At the r2SCAN-L level, cubic MgAg₅ (F4̄3m) shows an average DOS within approximately ±0.2 eV of the Fermi level of 0.355 states/eV per atom.

According to DFT (LDA), orthorhombic TiNbZn (Imm2) (same cell size and shape as TiNbAl) has an average DOS within approximately ±0.2 eV of the Fermi level of 0.759 states/eV per atom and an average Fermi velocity of 3.343 10⁵ m/s.

At the DFT-HSE06 level, cubic ZnHfPtPd (F4̄3m) shows an average DOS within approximately ±0.2 eV of the Fermi level of 0.414 states/eV per atom and an average Fermi velocity of 7.188 10⁵ m/s.

According to HSE12s, rhombohedral Y₂TeSe (R3m) (+0.75% uniaxial strain parallel to [112̄0]) has an average DOS within approximately ±0.2 eV of the Fermi level of 0.115 states/eV per atom, an E(ε) − E(0) of 0.417 meV per atom and an axial stress under uniaxial loading (tensile positive) of 0.673 GPa.

At the DFT-HSE06 level, cubic YZn₄Ag (F4̄3m) (same cell size and shape as YPd₄Ag) shows an average DOS within approximately ±0.2 eV of the Fermi level of 0.455 states/eV per atom.

According to WC, hexagonal CaCd₅ (P6/mmm) has an average DOS within approximately ±0.2 eV of the Fermi level of 0.389 states/eV per atom.

At the DFT-r2SCAN level, B2 VRu (uniaxially strained by +4.5% along [111], zero transverse strain) shows an average DOS within approximately ±0.2 eV of the Fermi level of 1.668 states/eV per atom, an average Fermi velocity of 2.928 10⁵ m/s, an E(ε) − E(0) of 30.69 meV per atom and an axial stress under uniaxial loading (tensile positive) of 15.24 GPa.

At the r2SCAN+SOC level, Pt2CuGa (Pmmm) shows an average DOS within approximately ±0.2 eV of the Fermi level of 0.249 states/eV per atom and an average Fermi velocity of 8.563 10⁵ m/s.

According to MS-B86bl, cubic ZrNi₄Cu (F4̄3m) has an average DOS within approximately ±0.2 eV of the Fermi level of 0.562 states/eV per atom.

At the DFT-PBEsol level, cubic BaSr (Fd3̄m) shows an average DOS within approximately ±0.2 eV of the Fermi level of 1.594 states/eV per atom, an average Fermi velocity of 2.220 10⁵ m/s and an orientation-averaged ρλ product of 23.48 10⁻¹⁶ Ω m².

According to HISS+SOC, tetragonal WPt₂Cu (P4/mmm) ((100) in-plane biaxial strain of +0.75%) has an average DOS within approximately ±0.2 eV of the Fermi level of 0.285 states/eV per atom, an average Fermi velocity of 7.356 10⁵ m/s, an E(ε) − E(0) of 2.489 meV per atom and an avg. in-plane stress (+ = tension) of 3.575 GPa.

According to DFT-r2SCAN, LaAgGa6 (P4/mmm) has an average DOS within approximately ±0.2 eV of the Fermi level of 0.229 states/eV per atom.

At the r2SCAN+SOC level, orthorhombic Mo₂Ru₃Cu₂Rh (Amm2) shows an average DOS within approximately ±0.2 eV of the Fermi level of 0.679 states/eV per atom.

At the DFT-PBEsol level, orthorhombic HfTa₂C₃ (Immm) shows an average DOS within approximately ±0.2 eV of the Fermi level of 0.277 states/eV per atom, a G_VRH of 225.4 GPa, a Young's modulus (Voigt–Reuss–Hill average) of 545.4 GPa, a Poisson's ratio from the Hill-averaged bulk and shear moduli of 0.210, a polycrystalline longitudinal elastic wave velocity v_l of 6.595 km/s and a shear sound speed (polycrystalline) of 3.997 km/s.

At the revTPSS level, hexagonal AuPd (P6̄m2) shows an average DOS within approximately ±0.2 eV of the Fermi level of 0.625 states/eV per atom and an average Fermi velocity of 5.172 10⁵ m/s.

At the DFT-PBEsol level, bcc elemental lithium (+2.4% uniaxial strain parallel to [001]) shows an average DOS within approximately ±0.2 eV of the Fermi level of 0.482 states/eV per atom, an average Fermi velocity of 8.340 10⁵ m/s, a Drude plasma energy ħω_p averaged over directions of 6.721 eV, a basal-plane Drude plasma energy ħω_p of 6.732 eV, an intraband plasma frequency ω_p (E ∥ c) of 6.697 eV and an orientation-averaged ρλ product of 9.401 10⁻¹⁶ Ω m². When unstrained Li (Im-3m) is measured, the plasma energy is 6.4 eV (by fitting optical data) and the plasma energy is 6.4 eV (Drude fit to optical data).

According to DFT (LDA), Y2Ir2In (Immm) (+3% biaxial strain in the (100) plane, other dimensions held) has an average DOS within approximately ±0.2 eV of the Fermi level of 0.691 states/eV per atom, an E(ε) − E(0) of 31.41 meV per atom and an avg. in-plane stress (+ = tension) of 7.484 GPa.

At the DFT-PBEsol level, β-tantalum hemihydride (C222) shows an average DOS within approximately ±0.2 eV of the Fermi level of 0.505 states/eV per atom, an average Fermi velocity of 5.384 10⁵ m/s, a Drude plasma energy ħω_p averaged over directions of 6.096 eV and an orientation-averaged ρλ product of 8.533 10⁻¹⁶ Ω m².

According to DFT-HSE06, ZrSi3CGe3 (Amm2) (remark: doubtful) has an average DOS within approximately ±0.2 eV of the Fermi level of 0.335 states/eV per atom.

According to AM05, tetragonal PtAu₂Zn (P4/mmm) (same cell size and shape as NiAu₂Zn) has an average DOS within approximately ±0.2 eV of the Fermi level of 0.226 states/eV per atom.

At the optB88-vdW level, cubic ScAlIn (F4̄3m) shows an average DOS within approximately ±0.2 eV of the Fermi level of 0.730 states/eV per atom and an average Fermi velocity of 3.901 10⁵ m/s.

According to DFT-PBEsol, rhombohedral AuInSn (R3̄m) has an average DOS within approximately ±0.2 eV of the Fermi level of 0.377 states/eV per atom.

According to DFT-r2SCAN, hexagonal ZnMg₃ (P6̄m2) has an average DOS within approximately ±0.2 eV of the Fermi level of 0.345 states/eV per atom, an average Fermi velocity of 9.149 10⁵ m/s, a Drude plasma energy ħω_p averaged over directions of 7.206 eV, a basal-plane Drude plasma energy ħω_p of 7.184 eV, an intraband plasma frequency ω_p (E ∥ c) of 7.250 eV and an orientation-averaged ρλ product of 10.77 10⁻¹⁶ Ω m².

According to HISS, cubic Cr₂Rh (Fd3̄m) has an average DOS within approximately ±0.2 eV of the Fermi level of 0.390 states/eV per atom, a G_VRH of 152.9 GPa, a Young's modulus (Voigt–Reuss–Hill average) of 392.8 GPa, an elastic tensor component C11 of 450.9 GPa, an elastic tensor component C12 of 230.3 GPa and an elastic tensor component C44 of 190.3 GPa.

According to r2SCAN+SOC, cubic HfNi₃ (Pm3̄m) has an average DOS within approximately ±0.2 eV of the Fermi level of 0.338 states/eV per atom.

According to DFT-r2SCAN, rhombohedral Ca₂AuB (R3m) has an average DOS within approximately ±0.2 eV of the Fermi level of 0.628 states/eV per atom, an average Fermi velocity of 4.086 10⁵ m/s, a Drude plasma energy ħω_p averaged over directions of 4.059 eV, a basal-plane Drude plasma energy ħω_p of 4.627 eV, an intraband plasma frequency ω_p (E ∥ c) of 2.572 eV and an orientation-averaged ρλ product of 18.62 10⁻¹⁶ Ω m².

At the optB88-vdW level, Ti3Zn2Sn (P4/mmm) shows an average DOS within approximately ±0.2 eV of the Fermi level of 0.979 states/eV per atom.

At the HSE03 level, L12 TiAl3 (Pm-3m) (+0.5% biaxial strain in the (001) plane) shows an average DOS within approximately ±0.2 eV of the Fermi level of 0.523 states/eV per atom, an average Fermi velocity of 5.572 10⁵ m/s, an E(ε) − E(0) of 0.476 meV per atom and an avg. in-plane stress (+ = tension) of 1.062 GPa.

According to BLYP, LiSe (Immm) has an average DOS within approximately ±0.2 eV of the Fermi level of 0.351 states/eV per atom and an average Fermi velocity of 7.069 10⁵ m/s.

At the rSCAN level, trigonal MoAlSi (P3₂12) (same cell size and shape as TaAlSi) shows an average DOS within approximately ±0.2 eV of the Fermi level of 0.558 states/eV per atom.

At the r2SCAN+SOC level, tetragonal Mg₂Hf₂Ti (I4/mmm) shows an average DOS within approximately ±0.2 eV of the Fermi level of 0.657 states/eV per atom.

According to DFT (LDA), tetragonal Co₃CuAl₂ (P4mm) ((001) in-plane biaxial strain of +3%) has an average DOS within approximately ±0.2 eV of the Fermi level of 0.799 states/eV per atom, a spin polarisation of the electronic states near the Fermi level of -33.43 % and a highest spin moment of any atom of 1.258 μ_B.